DFT results

ferroelectric LiTaO3 [R3c] was studied in PBEsol, where its volume equals 10 Å³ per atom. Experimentally, LiTaO3 (R3c) has a volume of 10.57 Å³/atom (293 K, diffraction).

Within PBEsol, Sn3GeSi2N8 [Pm, monoclinic] (remark: doubtful) is found to have a formation energy of -0.3 eV per atom.

A 2D sheet of platinum sulfide PtS2 [P-3m1, trigonal] (4L) was studied in PBE+D3(BJ), where its electron affinity equals 4.9 eV.

The (10-10) surface of TiMoN2 [P-3m1] (9.9 Å film) was studied in PBEsol (remark: doubtful: it includes the strain energy of another functional's geometry), where its surface energy equals 2.2 J/m².

Within PBE, CaF2-type CoSi2(111) surface (d_slab = 6.1 Å) is found to have a density of states within about 0.2 eV of the Fermi level of 0.556 states/eV per atom.

Within GW (G₀W₀@PBE), Ga4As3P [P-43m] is found to have a theoretical band gap of 1.6 eV. Measurements on Ga4As3P (alloy, F-43m) find a band gap of 1.72 eV (film, photoluminescence).

Within LDA, the (001) surface of MgSiO3 [C2/m] (22.1 Å film) (remark: doubtful: it includes the strain energy of another functional's geometry) is found to have a surface energy of 2.0 J/m².

The (101) face of cobalt nickel silicide CoNiSi4 [P4/mmm, tetragonal] (d_slab = 12.4 Å) was studied in PW91 (remark: doubtful: it includes the strain energy of another functional's geometry), where its surface energy equals 1.3 J/m².